Computed values

Compound  Space group  System  Method  Remark  Result  observed
KBiO2  R-3m  -  DFT-PBE  -  volume 18.0 Å³ per atom  KBiO2 (C2/c): volume 18.92 Å³/atom (diffraction)
MgZnO₂  Cmmm, no. 65  +1.6% biaxial strain in (001), no Poisson relaxation  HSE06@PBE  -  theoretical band gap 3.58 eV  Mg0.5Zn0.5O (alloy): band gap 4.5 eV (film)
GaAl₂N₃  Cmc2₁, no. 36  shear strain of +1.5% between the [010] and [100] directions  PBE0@PBE  -  theoretical smallest direct gap 5.417 eV  GaAl2N3 (alloy, P63mc): band gap 4.87 eV (film, optical transmittance and reflectance)
GeSi₅C₆  P3m1, no. 156  -  DFT-PBE  -  volume 10.8 Å³ per atom  -
Ge2SiC  Pmm2  -1% uniaxial strain along [010]  DFT-PBE  without LO-TO splitting  highest zone-center phonon 735 cm⁻¹  -
Y₂Sc₃N₅  C2/m, no. 12  under biaxial strain of +1% in the (100) plane  DFT-PBEsol  -  energy relative to the unstrained cell 3.085 meV/atom; mean in-plane stress, positive in tension 4.085 GPa  -
InGaSSe  R3m  -  r2SCAN+D3(BJ)  -  electron effective mass 0.16 electron masses  -
Cs₂SnCl₃I₃  R3m, no. 160  -  PW91  -  hole mass (harmonic mean over directions) 0.880 m_e  -
SrTiO₂Se  Pmm2, no. 25  -  revTPSS  -  theoretical band gap 1.33 eV  -
LiAlCl₂Br₂  Cm, no. 8  -  PET-OMAD-S+D3(BJ) (machine-learned potential)  -  volume 21.2 Å³ per atom  -
HfNb₃O₈  Immm, no. 71  -  MACE-MPA-0 (machine-learned potential)  -  shear modulus (Hill average) 75.32 GPa; Young's modulus (Hill average) 203.2 GPa; Poisson's ratio (Hill average) 0.349; longitudinal speed of sound in a polycrystal 7.054 km/s; transverse speed of sound in a polycrystal 3.397 km/s; elastic Debye temperature 491.1 K  -
SiPbN₂F₂  Cmmm, no. 65  at 2.5 gigapascals  DFT-PBE  doubtful  density of states within about 0.2 eV of the Fermi level 0.697 states/eV per atom  -
CuBiS₂  P3m1, no. 156  at 6 gigapascals  DFT (LDA)  -  volume 20.6 Å³ per atom  CuBiS2 (Pnma) at ambient pressure: volume 21.85 Å³/atom (diffraction)
ZrHf₂TiS₈  C222, no. 21  -  DFT-HSE06  -  theoretical band gap 0.91 eV  -
HfTiN2  P4/mmm  +3% biaxial strain in the (001) plane  vdW-DF-cx  -  volume 11.1 Å³ per atom  -
HfZrS₄  -  sheet, +3% in-plane uniaxial strain perpendicular to the shortest lattice vector, other dimensions fixed  PBE+SOC  -  electron affinity 5.19 eV  -
ZrMoS₄  P6̄m2, no. 187  -  GFN1-xTB (tight binding)  doubtful: it relaxed to a cell whose proportions differ from the given one's by over 8%  lowest optical phonon at the zone centre (negative if imaginary) 25.09 cm⁻¹  -
HCdOCl  P6₃mc, no. 186  -  PET-OMat-S (machine-learned potential)  -  volume 16.0 Å³ per atom  volume 14.87 Å³/atom (diffraction)
HfV3C4  C2/m  -  DFT-r2SCAN  -  density of states within about 0.2 eV of the Fermi level 0.490 states/eV per atom  -
Ti₆Ni₁₆Ge₇  Fm3̄m, no. 225  under biaxial strain of +3.6% in the (110) plane  AM05  -  density of states within about 0.4 eV of the Fermi level 0.751 states/eV per atom  -
antiperovskite Co₃SnC  Pm3̄m, no. 221  -  DFT-PBEsol  -  volume 10.9 Å³ per atom  -
CaZrMn₄Si₄  C2/m, no. 12  -  PET-OMat-S (machine-learned potential)  -  lowest optical phonon at the zone centre (negative if imaginary) 125.8 cm⁻¹  -
Y₂InGaO₆  P6̄m2, no. 187  at 8 gigapascals  DFT (LDA)  -  theoretical smallest direct gap 2.878 eV  -
Na₃PAs₂Br₂  Fmm2, no. 42  -  PET-OMAD-S (machine-learned potential)  -  formation energy -0.59 eV per atom  -